Computed values

r²SCAN gives Ta substituting for Ti (TaTi) in TiNi2ZnAl4 (I4/mmm) (substitution level 1/4) a ΔE_sub of 0.29 eV. r²SCAN predicts that a neutral As vacancy (VAs) (site 2 of 3) in La4As3Se (P2/c) (32-atom supercell, referenced to the pure elements) has a ΔEf of 4.39 eV. r²SCAN gives Mn substituting for Fe (MnFe) (10-fold site) in Fe6B2Si (Immm) (substitution level 1/24) a mean density of states in a window of roughly ±0.4 eV centred on EF of 0.583 states/eV per atom, a spin polarization around the Fermi energy of -33.60 %, a cell spin magnetic moment of 54.49 Bohr magnetons and a maximum local spin moment of 2.953 Bohr magnetons. GGA-PBEsol predicts that TaRh3 (P63/mmc) has a ΔHf of -0.59 eV per atom. GGA-PBEsol predicts that ScSbS2 (C2/c) has an average volume per atom of 23.0 Å³/atom. AM05 predicts that wolframite-type magnesium wolframate (P2/c) has a calculated widest band gap in the vicinity of the Fermi level of 3.447 eV and a calculated HOMO-LUMO energy gap ΔEHL of 3.447 eV. Experimentally, it has an optical gap of 4.17 eV (at an unstated temperature, by ultraviolet–visible spectroscopy, on a sample made by solid-state reaction). r²SCAN gives a (100)-oriented surface of KAgInCl6 (C2) (3.5 Å thick film) an average nearest-neighbor distance ⟨dNN⟩ of 2.449 Å, a distance between the top and bottom atomic planes of the slab of 2.606 Å and a shortest nearest-neighbor distance of 2.365 Å. LDA (VWN) predicts that Ca2Pd3Si (R-3m) has a mean density of states in a window of roughly ±0.4 eV centred on EF of 0.379 states/eV per atom. r²SCAN predicts that ordered Cs0.25Rb0.75F2 (Immm) (remark: doubtful: the average over energy may be far from the value at the Fermi level itself, and can even change the other way) has a mean density of states in a window of roughly ±0.4 eV centred on EF of 0.796 states/eV per atom. WC gives a (110)-oriented surface of Y2ScZn (P4mm) (7.3 Å thick film) a mean density of states in a window of roughly ±0.2 eV centred on EF of 1.756 states/eV per atom. rVV10 predicts that ordered W0.8Mo0.2S1.2Te0.8 (Cm) has an average volume per atom of 22.0 Å³/atom. r²SCAN gives Ga substituting for Ge (GaGe) in Hf3Zr2Ge3 (P63/mcm) (substitution level 1/12) a mean density of states in a window of roughly ±0.4 eV centred on EF of 0.466 states/eV per atom. PBE0 gives a neutral Au-on-Cs antisite in Cs2AuMnBr6 (I4/mmm) (30-atom cell) a calculated HOMO-LUMO energy gap ΔEHL of 1.309 eV, a cell spin magnetic moment of 12 Bohr magnetons and a maximum local spin moment of 4.121 Bohr magnetons. r²SCAN predicts that Mg substituting for Zn (site 3 of 3) in Sr2Pd4Zn5 (Fmmm) (1 in 15) has an a-axis length of 5.535 Å, a lattice parameter b of 9.813 Å, a length of lattice vector c of 15.94 Å, an average distance from the dopant site to its 6 nearest neighbors of 2.675 Å and a volumetric strain based on volume per atom of 0.911 %. HISS gives the (110) surface of Ag4Cu (C2/c) (8.7 Å film) (remark: doubtful) a mean density of states in a window of roughly ±0.2 eV centred on EF of 0.269 states/eV per atom. AM05 predicts that Cu2Al3 (P-3m1) has a mean density of states in a window of roughly ±0.4 eV centred on EF of 0.258 states/eV per atom. GGA-PBEsol predicts that a (100)-oriented surface of FePdP (P4/nmm) (7.2 Å thick film) has a mean density of states in a window of roughly ±0.2 eV centred on EF of 0.849 states/eV per atom and a maximum local spin moment of 1.584 Bohr magnetons. PET-OMat-S (machine-learned potential) predicts that Mg2Pd2Ag9Au3 (Amm2) has an average volume per atom of 17.4 Å³/atom. r²SCAN predicts that Ag3TeSeS2F (Cm) has a mass density of 5.341 g/cm3, an average nearest-neighbor distance ⟨dNN⟩ of 2.362 Å, an a-axis length of 8.456 Å, a lattice parameter b of 7.433 Å, a length of lattice vector c of 6.159 Å and a ∠(a, c) of the conventional cell of 99.89 degrees. r²SCAN predicts that a neutral Sc vacancy (VSc) in Sc2HfN2 (R-3m) (35-atom supercell) has a mean density of states in a window of roughly ±0.4 eV centred on EF of 0.495 states/eV per atom. r²SCAN gives a (10-10)-oriented surface of YRhIn (P-62m) (6.4 Å thick film) (remark: doubtful) a mean density of states in a window of roughly ±0.2 eV centred on EF of 0.651 states/eV per atom. MACE-MPA-0 (machine-learned potential) predicts that TiMo2Ga2 (P4/mbm) has a min. optical phonon freq. at Γ (imag. as negative) of 68.56 cm-1. r2SCAN+rVV10 gives 2H-tungsten(IV) selenide an a-axis length of 3.305 Å and a length of lattice vector c of 13.17 Å. As measured, it has a = 3.29, c = 12.95 Å (hexagonal). HSE06+D3(BJ) gives a two-dimensional (2D) nanosheet of dicopper telluride (Cmcm) (thickness of 2 layers) a work function φ of 4.66 eV.